Computed values

According to PBE+D3(BJ), Zn4S2SeTe in P3m1, no. 156 has a CBM effective mass of 0.13 mₑ.
According to PET-OMat-S (machine-learned potential), the Fe-Ru-Pt-Ni compound FeRu3PtNi3 in P-4m2, no. 115 (remark: without LO-TO splitting) has a highest-frequency Γ mode without LO–TO splitting of 243 cm-1.
According to DFT-PBEsol, a 2D slab of Sb2Ge3O9 (uniaxial ΔL/L0 = +1% along the in-plane direction orthogonal to a shortest lattice vector) has a CBM effective mass of 5.37 mₑ.
According to PET-MAD-S 1.6 (machine-learned potential), α-GeTe in R3m, no. 160 has a cell volume per atom of 27.8 Å³ per atom. In the lab, GeTe (Fm-3m) shows a volume of 26.81 Å³/atom (diffraction).
According to PBEsol+D3(BJ), KAuSeO6 in P312 (at 12 GPa) has a directional harmonic mean hole mass ⟨1/mh*⟩⁻¹ of 2.663 mₑ.
At the DFT-PBE level, the magnesium mercury zinc sulfide Mg2Hg3Zn3S8 in P3m1, no. 156 (+2% (0001) biaxial strain, out-of-plane dimension fixed) shows a computed bandgap of 0.42 eV.
According to WC, the barium zirconium titanium oxide Ba2ZrTiO6 in P4/mmm, no. 123 (+3% (110) biaxial strain, out-of-plane dimension fixed) has a computed bandgap of 1.91 eV. As measured, unstrained Ba2ZrTiO6 (alloy, Pm-3m) has a band gap of 3.3 eV (diffuse reflectance).
At the PET-OMat-S (machine-learned potential) level, the lanthanum indium chloride La3In4Cl in I4/mcm, no. 140 shows a min. optical phonon freq. at Γ (imag. as negative) of 51.78 cm-1.
According to PET-OMat-S (machine-learned potential), YHg in Pm-3m has a cell volume per atom of 25.8 Å³ per atom. Experimentally, it has a volume of 24.92 Å³/atom (diffraction).
According to SevenNet-l3i5 (machine-learned potential), Dy2CF2 in P-3m1, no. 164 has a cell volume per atom of 15.0 Å³ per atom.
At the DFT-PBEsol level, a 2D slab of ordered W0.5Mo0.5O3 shows a ΔEf of -2.04 eV per atom.
At the DFT-r2SCAN level, RuSn2 in P42/mnm shows a min. optical phonon freq. at Γ (imag. as negative) of 47.28 cm-1.
At the DFT-PBE level, ScAg3C in Pm-3m shows a computed bandgap of 0.00 eV.
At the DFT-PBE level, InAl3Sb4 in Amm2 (+1% uniaxial strain along [001]) shows a lattice parameter along the a axis of 4.462 Å, a lattice parameter b of 8.929 Å, a c of 12.76 Å, a theoretical density of 4.459 g cm⁻³, a mean nearest-neighbor separation of 2.719 Å and a minimum distance from Sb to its nearest neighbors of 2.684 Å.
According to PET-OMat-S (machine-learned potential), Zn5HgSe5Te in P3m1, no. 156 has a bulk modulus of 49 GPa.
According to PET-MAD-S 1.6 (machine-learned potential), the barium boride BaB6 in Pm-3m, no. 221 (remark: without LO-TO splitting) has a highest-frequency Γ mode without LO–TO splitting of 984 cm-1.